CsCl-type RbBr [Pm-3m]; r2SCAN; volume: 35 Å³ per atom; vs lab value: RbBr (Fm-3m): volume 40.65 Å³/atom (diffraction)
strontium titanate [R3m, #160]; PBE; theoretical smallest direct gap: 2.628 eV; vs lab value: SrTiO3 (Pm-3m): smallest direct gap 3.74 eV (photoelectrolysis quantum efficiency)
rock-salt barium sulfide [Fm3̄m, #225], external pressure of 3 GPa; r2SCAN; volume: 31 Å³ per atom; vs lab value: BaS (Fm-3m) at ambient pressure: volume 32.58 Å³/atom (diffraction)
Li₄GeCO₆ [C2, #5]; r2SCAN+rVV10; electron effective mass: 1.30 electron masses
Te [Pmma]; SevenNet-0 (machine-learned potential) (remark: doubtful: it relaxed to a cell whose proportions differ from the given one's by over 8%); volume: 33 Å³ per atom; vs lab value: Te (P3121): volume 33.94 Å³/atom (diffraction)
CoMn₂In₃O₉ [Cmc2₁, #36]; PBE+U; magnetic moment: 0.0 μB per atom
Al₅NAs₄ [R3m, #160]; PBEsol+D3(BJ); volume: 20 Å³ per atom
Ga4Se3S [R3m], +1.6% biaxial strain in the (0001) plane; PBE+D3(BJ); energy relative to the unstrained cell: 3.888 meV/atom; mean in-plane stress, positive in tension: 1.717 GPa
Pb₄GeSe₃Te₂ [Cm, #8]; r2SCAN (remark: doubtful: it includes the strain energy of another functional's geometry); formation energy: -0.5 eV per atom
Ti₂ScYO₆ [P3̄m1, #164]; PBE; density: 4.398 g/cm³; mean distance to the nearest neighbour: 2.041 Å; lattice constant a: 3.418 Å; lattice constant c: 12.15 Å; mean distance from the Ti site to its 5 nearest neighbours: 1.992 Å
O3-sodium cobalt oxide [R3̄m, #166], external pressure of 5 GPa; PBE; electron effective mass: 1.12 electron masses
W₄Nb [C2/m, #12]; LDA; volume: 16 Å³ per atom
TiSeTe [P3̄m1, #164]; PBE+D3(BJ); density of states within about 0.2 eV of the Fermi level: 0.477 states/eV per atom
MnBe₁₂ [I4/mmm, #139]; WC; magnetic moment: 0.1 μB per atom
GaIn₃As₄ [P4̄3m, #215], under uniaxial strain of -0.8% in the [111] direction; vdW-DF-cx; energy relative to the unstrained cell: 0.371 meV/atom; uniaxial stress, positive in tension: -0.618 GPa
SnCd2ZnO4 [P3m1]; PBE+D3(BJ); density of states within about 0.2 eV of the Fermi level: 0.130 states/eV per atom